DFT results

## (112̄0)-oriented CoNi₂Si₆ surface (#164), 3.8 Å film
PBEsol results
E_vac − E_F: 4.68 eV

## (110)-oriented Mg₂SO surface (#123), 4.9 Å film
PBE0@PBE results
ionization potential: 7.26 eV

## BaPd2SbBi (Pmm2), (010) surface, 7.3 Å film
PBE results
mean NN distance: 2.872 angstrom
film thickness (nucleus to nucleus): 5.332 angstrom
shortest nearest-neighbor distance: 2.644 angstrom

## Li₂TaNbO₆ (#146), Hf at the Nb position (HfNb), 1 in 4
PBE results
cell spin magnetic moment: 0.995 μ_B
largest local magnetic moment (spin contribution): 0.109 μ_B

## nitratine (NaNO₃), Hg at the Na position (HgNa), 1 in 8
HSE06@PBE results
calculated largest gap near E_F: 2.650 eV
calculated gap between the highest occupied and lowest unoccupied levels: 0.963 eV
cell spin magnetic moment: 1 μ_B
largest local magnetic moment (spin contribution): 0.332 μ_B

## (112̄0)-oriented ordered Cd₀.₅Zn₀.₅S surface (#156), 7.9 Å film
PBE results
surface energy σ: 0.28 J/m²

## (112̄0)-oriented NiAs-type ZrTe surface, 3.7 Å film
PBE results
calculated band-gap energy: 0.00 eV

## InSbTe₃ (#160), sheet, 1 layer
LDA results
remark: doubtful
ionization potential: 5.39 eV

## Zr2Sn2S7Se (Cm), neutral Sn interstitial, 24-atom cell, from the pure elements
LDA results
remark: doubtful: it includes the strain energy of another functional's geometry
defect formation enthalpy ΔH_f: -1.35 eV

## In3Ga3Se2Te4 (Cm), sheet, 2 layers
r²SCAN+D3(BJ) results
mean NN distance: 2.611 angstrom
separation of the outermost nuclei along the surface normal: 13.03 angstrom
average spacing between adjacent layers: 7.673 angstrom

## h-BN-type MgO
HSE06@PBE results
calculated band-gap energy: 4.87 eV
experiment: MgO (Fm-3m): band gap 7.77 eV (reflectance)

## 24R-SiC (R3m), Al substituting for Si (site 8 of 8), 4.17% Al
PBEsol results
a-axis lattice constant: 3.085 angstrom
lattice constant c: 60.59 angstrom
average nearest-neighbor distance at the 4-coordinate dopant site: 1.983 angstrom
ΔV_atom/V_atom: 0.679 %